First-principles data

crystal	symmetry	case	lab value	theory	remark	result
Li6AgAuO2	P-6m2, no. 187	-	-	r2SCAN50	-	calculated minimum vertical band gap 2.780 eV
γ-triphosphorus pentanitride	-	-	-	HSE06 hybrid DFT	-	calculated minimum vertical band gap 4.887 eV
stannite copper zinc germanium selenide	I-42m, no. 121	-	Cu2ZnGeSe4 (I-4): band gap = 1.38 eV (powder, diffuse reflectance)	PBEsol0	-	calculated minimum vertical band gap 1.567 eV
LiIrS2	R-3m	-	-	DSH	-	calculated minimum vertical band gap 2.508 eV
FrGe2F5	I4/mmm, no. 139	-	-	r2SCAN meta-GGA	-	calculated minimum vertical band gap 3.226 eV
InAl4P2As3	R3m	-	-	HISS	-	calculated minimum vertical band gap 2.361 eV
CdSiF6	Fm-3m, no. 225	-	-	DFT (PBEsol)	-	calculated minimum vertical band gap 5.009 eV
Mg2AgInSe4	I-42m, no. 121	+1.5% biaxial strain in (100), no Poisson relaxation	-	r2SCAN+D3(BJ)	-	calculated minimum vertical band gap 1.576 eV
CdBe2S2Se	Imm2, no. 44	+1.6% uniaxial deformation along [100], cell otherwise fixed	-	DD-r2SCANH	-	calculated minimum vertical band gap 3.380 eV
TiSnPtS6	R3, no. 146	+1.2% (0001) biaxial strain	-	HSE06+D3(BJ)	-	calculated minimum vertical band gap 1.405 eV; E(ε) − E(0) 2.732 meV atom⁻¹; mean biaxial stress (tension positive) 1.870 GPa
MgAl2Se4	I-42m, no. 121	-	-	DFT-LDA	-	calculated minimum vertical band gap 1.946 eV
Be3ZnSe4	P-43m	at 4 GPa	-	HSE06 hybrid DFT	-	calculated minimum vertical band gap 3.491 eV
Ba2TlVO6	I4/m	on the lattice of Ba2TlNbO6	-	DFT (PBEsol)	-	calculated minimum vertical band gap 0.903 eV
Ba3In4O9	R-3, no. 148	at the lattice parameters of Ba3Sc4O9	-	SCAN+rVV10	-	calculated minimum vertical band gap 2.544 eV
Li2RaPbSe4	I-42m, no. 121	-	-	r2SCAN+SOC	-	calculated minimum vertical band gap 1.133 eV
Cs2GeCl4Br2	I4/mmm, no. 139	-	-	HSE06 hybrid DFT	-	calculated minimum vertical band gap 2.988 eV
B20 RuGe	-	-	band gap = 0.15 eV (B20 cubic, ceramic, electrical resistivity)	B3PW91	doubtful	calculated minimum vertical band gap 1.105 eV
beta-gallium(III) oxide	C2/m, no. 12	+3% biaxial strain in (010), no Poisson relaxation	unstrained Ga2O3 (β, C2/m): smallest direct gap = 4.9 eV (ARPES)	HSE06 hybrid DFT	-	calculated minimum vertical band gap 3.707 eV; E(ε) − E(0) 24.23 meV atom⁻¹; mean biaxial stress (tension positive) 11.51 GPa
ScCuSe2	R-3m, no. 166	-	-	SCAN	-	calculated minimum vertical band gap 1.851 eV
beryllium hydride	I-42d, no. 122	-3.6% uniaxial deformation along [100], cell otherwise fixed	-	optB86b-vdW	-	calculated minimum vertical band gap 5.694 eV
chalcopyrite cadmium germanium phosphide	I-42d, no. 122	-	band gap = 1.8 eV	PBE0	-	calculated minimum vertical band gap 2.339 eV
LiIrO2	R-3m, no. 166	-	-	HSE06 hybrid DFT	-	calculated minimum vertical band gap 3.569 eV; orientationally averaged effective hole mass (harmonic average) 2.595 m_0; Voigt–Reuss–Hill shear modulus 36.45 GPa; E_VRH 100.2 GPa; elastic stiffness c11 285.3 GPa; elastic stiffness c12 140.2 GPa
PSeCl	P21/m, no. 11	-	-	DD-r2SCANH	-	calculated minimum vertical band gap 1.174 eV
Al2In2PAsSb2	Fmm2, no. 42	-	-	HISS	-	calculated minimum vertical band gap 1.206 eV